{"compound": "tetragonal Nb5WPb2", "space_group": "#99", "method": "r²SCAN", "magnetization M [Bohr magnetons per atom]": 0.00}
{"compound": "tetragonal YGeS", "space_group": "#129", "method": "r²SCAN+rVV10", "magnetization M [Bohr magnetons per atom]": 0.00}
{"compound": "rhombohedral Sr3LuGaO6", "space_group": "#167", "method": "HSEsol", "magnetization M [Bohr magnetons per atom]": 0.00}
{"compound": "trigonal LiHgBO3", "space_group": "#143", "method": "r²SCAN", "magnetization M [Bohr magnetons per atom]": 0.00}
{"compound": "tetragonal W3Ge", "space_group": "#129", "method": "r²SCAN", "magnetization M [Bohr magnetons per atom]": 0.00}
{"compound": "In(SeH)Se", "space_group": "Cc", "method": "r²SCAN", "magnetization M [Bohr magnetons per atom]": 0.00}
{"compound": "YbCo2Si2", "space_group": "I4/mmm", "method": "r²SCAN", "remark": "the magnetic order is undecided", "magnetization M [Bohr magnetons per atom]": 0.07, "observed": "saturation moment per atom 0.28 μB (in a saturating field, along a, 0.05 K, Faraday magnetometry)"}
{"compound": "Pb3ZrO8", "space_group": "C2/c", "method": "HSE", "magnetization M [Bohr magnetons per atom]": 0.00}
{"compound": "tetragonal Fr2CaAt4", "space_group": "#139", "method": "r²SCAN+rVV10", "magnetization M [Bohr magnetons per atom]": 0.00}
{"compound": "trigonal NaTa6Ga2C5", "space_group": "#156", "method": "r²SCAN", "remark": "the magnetic order is undecided", "magnetization M [Bohr magnetons per atom]": 0.02}
{"compound": "monoclinic Ag2FeS3", "space_group": "#9", "method": "r²SCAN", "magnetization M [Bohr magnetons per atom]": 0.00}
{"compound": "cubic Hg4Ge23", "space_group": "#223", "method": "r²SCAN+rVV10", "magnetization M [Bohr magnetons per atom]": 0.00}